In2Ga3AlN6 in P3m1, Ge substituting for N (site 5 of 6), 16.7% Ge
functional: PBEsol
a-axis length: 3.335 Å
lattice parameter c: 17.60 Å
doped-site bond distance d$_{avg}$, averaged over the 4 nearest neighbours: 2.467 Å
atomic volume change ΔΩ/Ω$_0$: 12.60 %

phenacite-type germanium nitride
functional: LDA
a-axis length: 7.997 Å
lattice parameter c: 3.062 Å
measured: a = 8.032 Å (powder diffraction)

ordered Sn$_{0.5}$Ge$_{0.25}$Si$_{0.25}$ in R3m, No. 160
functional: PBE
a-axis length: 4.342 Å
lattice parameter c: 21.25 Å
ρ$_{calc}$: 4.854 g/cm3
mean nearest-neighbor separation: 2.645 Å
shortest distance between non-H atoms: 2.631 Å

HfZrO4 in Pc
functional: PBE
a-axis length: 5.166 Å
lattice parameter b: 5.217 Å
lattice parameter c: 5.351 Å

stishovite (silica) in P4$_2$/mnm, No. 136, F-on-O substitution (FO), 1 in 16
functional: PBEsol
a-axis length: 4.258 Å
lattice parameter c: 2.722 Å
doped-site bond distance d$_{avg}$, averaged over the 3 nearest neighbours: 1.969 Å
atomic volume change ΔΩ/Ω$_0$: 4.512 %

Hf2TaNbN4 in P3m1, Sb substituting for Ta, 1 in 4
functional: PBE
a-axis length: 3.091 Å
lattice parameter c: 11.06 Å
doped-site bond distance d$_{avg}$, averaged over the 6 nearest neighbours: 2.408 Å
atomic volume change ΔΩ/Ω$_0$: 2.299 %

AgCu$_2$ in P$\bar{3}$m1, No. 164, Li-on-Ag substitution (LiAg), 1 in 9
functional: r2SCAN
a-axis length: 2.693 Å
lattice parameter c: 6.405 Å
doped-site bond distance d$_{avg}$, averaged over the 12 nearest neighbours: 2.679 Å
atomic volume change ΔΩ/Ω$_0$: -1.615 %

silver aluminum telluride (AgAlTe$_2$) in Pm, No. 6, Ni-on-Ag substitution (NiAg) (site 2 of 4), 1 in 8
functional: PBEsol
a-axis length: 7.408 Å
lattice parameter b: 7.724 Å
lattice parameter c: 7.405 Å
doped-site bond distance d$_{avg}$, averaged over the 5 nearest neighbours: 2.480 Å
atomic volume change ΔΩ/Ω$_0$: -1.829 %

potassium lutetium sulfide (KLuS$_2$) in C2/m, No. 12, Hf-on-Lu substitution (HfLu), under -1.5% of biaxial strain in the (10-10) plane, 25% Hf
functional: PBEsol
a-axis length: 6.683 Å
lattice parameter b: 3.850 Å
lattice parameter c: 7.466 Å
doped-site bond distance d$_{avg}$, averaged over the 6 nearest neighbours: 2.589 Å
atomic volume change ΔΩ/Ω$_0$: -2.150 %

cuprous chromite (CuCrO$_2$) in C2/m, No. 12, Mn-on-Cr substitution (MnCr), 1 in 8
functional: PBEsol
a-axis length: 4.936 Å
lattice parameter b: 2.978 Å
lattice parameter c: 5.964 Å
doped-site bond distance d$_{avg}$, averaged over the 6 nearest neighbours: 2.007 Å
atomic volume change ΔΩ/Ω$_0$: 0.624 %

GeSi$_2$ in P3m1, No. 156
functional: PBEsol
a-axis length: 3.903 Å
lattice parameter c: 19.11 Å

layered lithium cobalt oxide in R$\bar{3}$m, No. 166, Pb-on-Li substitution (PbLi), 1 in 7
functional: PBEsol
a-axis length: 2.888 Å
lattice parameter c: 14.45 Å
doped-site bond distance d$_{avg}$, averaged over the 6 nearest neighbours: 2.311 Å
atomic volume change ΔΩ/Ω$_0$: 10.20 %

InGaPSb in R3m, No. 160, under -0.75% of biaxial strain in the (0001) plane (on the ordered crystal's own axes)
functional: PBEsol
a-axis length: 4.207 Å
lattice parameter c: 20.82 Å

Cd$_2$AsCl in P3m1, No. 156
functional: PBE
a-axis length: 4.513 Å
lattice parameter c: 7.075 Å
ρ$_{calc}$: 4.461 g/cm3
mean nearest-neighbor separation: 2.651 Å
shortest interatomic distance d$_{min}$: 2.574 Å

zinc blende Si$_{0.5}$Ge$_{0.5}$
functional: r2SCAN
a-axis length: 5.544 Å

SnGe$_2$SiO$_8$ in C2/m, No. 12, Al-on-Sn substitution (AlSn), 1 in 4
functional: r2SCAN
a-axis length: 8.768 Å
lattice parameter b: 5.802 Å
lattice parameter c: 4.437 Å
doped-site bond distance d$_{avg}$, averaged over the 6 nearest neighbours: 1.910 Å
atomic volume change ΔΩ/Ω$_0$: -1.748 %

tetradymite-type Sb2SeTe2 in R-3m
functional: PBE+D3(BJ)
a-axis length: 4.190 Å
lattice parameter c: 29.32 Å
measured: a = 4.178, c = 29.896 Å (rhombohedral tetradymite, 300 K, hexagonal setting, powder XRD)

ordered Sc$_{0.5}$In$_{0.5}$N in P3m1, No. 156, Ti-on-In substitution (TiIn) (site 1 of 3), 1 in 9
functional: PBEsol
a-axis length: 3.224 Å
lattice parameter c: 15.62 Å
doped-site bond distance d$_{avg}$, averaged over the 6 nearest neighbours: 2.177 Å
atomic volume change ΔΩ/Ω$_0$: -1.311 %

alpha-SnO in P4/nmm, under +1.2% of biaxial strain in the (001) plane
functional: PBE+D3(BJ)
a-axis length: 3.883 Å
lattice parameter c: 4.719 Å
measured: unstrained SnO (black, litharge type, P4/nmm): a = 3.803, c = 4.838 Å

FeTeSe in Pmn21
functional: PBE
a-axis length: 3.759 Å
lattice parameter b: 5.022 Å
lattice parameter c: 6.028 Å

PdFe in R$\bar{3}$m, No. 166
functional: PBE
a-axis length: 2.723 Å
lattice parameter c: 13.06 Å
ρ$_{calc}$: 9.640 g/cm3
mean nearest-neighbor separation: 2.685 Å
shortest interatomic distance d$_{min}$: 2.685 Å

ordered Sn$_{0.125}$Ge$_{0.875}$ in Cm, No. 8
functional: PBEsol
a-axis length: 15.16 Å
lattice parameter b: 4.093 Å
lattice parameter c: 7.096 Å

Ba$_2$Ge in Pnma, No. 62, Sr-on-Ba substitution (SrBa) (4-fold site), 6.25% Sr
functional: r2SCAN
a-axis length: 8.487 Å
lattice parameter b: 5.416 Å
lattice parameter c: 10.08 Å
doped-site bond distance d$_{avg}$, averaged over the 4 nearest neighbours: 3.286 Å
atomic volume change ΔΩ/Ω$_0$: -0.822 %

ordered TiSi$_{0.875}$Ge$_{0.125}$ in C2/m, No. 12
functional: PBEsol
a-axis length: 8.407 Å
lattice parameter b: 7.218 Å
lattice parameter c: 7.570 Å

hcp Ni in P63/mmc
functional: PBE
a-axis length: 2.486 Å
lattice parameter c: 4.083 Å
ρ$_{calc}$: 8.920 g/cm3
mean nearest-neighbor separation: 2.486 Å
shortest interatomic distance d$_{min}$: 2.486 Å
measured: a = 2.49 Å (α, hcp); Ni (cubic, Fm-3m): density = 8.9 g/cm³ (293 K)

Al$_{13}$Os$_4$ in P$\bar{1}$, No. 2
functional: PBE
a-axis length: 4.241 Å
lattice parameter b: 7.815 Å
lattice parameter c: 9.108 Å

cubic perovskite potassium tantalate
functional: PBEsol
a-axis length: 3.987 Å
measured: a = 3.989 Å (perovskite)

CaHfAs2 in R-3m, under -0.5% of biaxial strain in the (0001) plane ({111} on the underlying cubic axes)
functional: PBEsol
a-axis length: 3.868 Å
lattice parameter c: 20.26 Å

Al$_6$PAs$_3$Sb$_2$ in P1, No. 1
functional: PBE
a-axis length: 4.142 Å
lattice parameter b: 7.177 Å
lattice parameter c: 10.98 Å

α-Bi$_2$SeO$_5$
functional: rev-vdW-DF2
a-axis length: 11.35 Å
lattice parameter b: 16.40 Å
lattice parameter c: 5.525 Å
measured: a = 11.425, b = 16.244, c = 5.487 Å (293 K, diffraction, on the paper's own axes)

ZnHgSeTe in Pmm2, No. 25, under +0.5% of biaxial strain in the (100) plane ({100} on the underlying tetragonal axes)
functional: PBE
a-axis length: 4.336 Å
lattice parameter b: 4.428 Å
lattice parameter c: 6.278 Å

rock salt cesium chloride in Fm$\bar{3}$m, No. 225
functional: PBE
a-axis length: 7.068 Å
ρ$_{calc}$: 3.166 g/cm3
mean nearest-neighbor separation: 3.534 Å
average nearest-neighbor distance around Cs (CN = 6): 3.534 Å
measured: a = 7.1 Å (β (B1), above 730 K), density = 3.23 g/cm³ (halite type, high-temperature phase)